DFT results

ordered Sc0.8Al0.1In0.1N (P-1, no. 2) by DFT (PBE) -> theoretical density 4.669 g/cm3, average nearest-neighbour interatomic distance 2.202 Å, a 5.499 Å, length of lattice vector b 6.379 Å, c lattice constant 7.134 Å, average distance from In to its 6 nearest neighbors 2.314 Å
TaTi2SnSe8 (P2/m), neutral Se vacancy (site 3 of 4), 24-atom cell by optB88-vdW -> density of states within about 0.4 eV of the Fermi energy 0.528 states/eV per atom
KNaBaSnO4 (P-1) by LAK (remark: doubtful: it includes the strain energy of another functional's geometry) -> ΔH_mix relative to K2BaSnO4 (C2/m) and Na2BaSnO4 (C2/m) 19.01 meV atom⁻¹
Ge2P2Te (P-3m1, no. 164), 2D sheet, 2-layer by rSCAN -> density of states within about 0.2 eV of the Fermi energy 0.390 states/eV per atom
ordered Mg0.4Hg0.2Zn0.4Te (R3m, no. 160) by DFT (PBE) -> m_e* 0.07 m_0
hexagonal LaCl3 (P63/m) by r²SCANh -> computed max. energy gap near E_F 5.522 eV, computed energy of the lowest unoccupied state relative to the highest occupied state 5.522 eV; vs observed: optical gap = 6.53 eV (10 K, luminescence excitation spectrum)
Zn4SeS3 (P-43m), Mg substituting for Zn, 1 in 16 by DFT (PBEsol) -> substitution energy -1.09 eV
InGaAlAs3 (indium gallium aluminum arsenide) (P3m1, no. 156) by DFT (PBEsol) -> a 4.115 Å, c lattice constant 10.07 Å
ordered In0.4Ga0.2Al0.4P (I-4m2, no. 119), neutral P vacancy (V_P) (next to 4 Al), 30-atom supercell, referenced to the pure elements by DFT (PBEsol) -> defect formation energy 4.16 eV
HfMoN2 (hafnium molybdenum nitride) (P-6m2, no. 187) by DFT (PBEsol) -> formation energy per atom -1.13 eV/atom
Cs2Se3 (Cmc21), (100) surface, 8.1 Å film by DFT (PBE) -> CBM depth below vacuum 3.26 eV
Ru-Al compound RuAl2 (I4/mmm, no. 139), neutral Al-on-Ru antisite (Al_Ru), 27 atoms per supercell by DFT (r2SCAN) -> mean radial displacement of the defect's first coordination shell (positive outward) 0.022 Å, largest displacement of a host atom 0.049 Å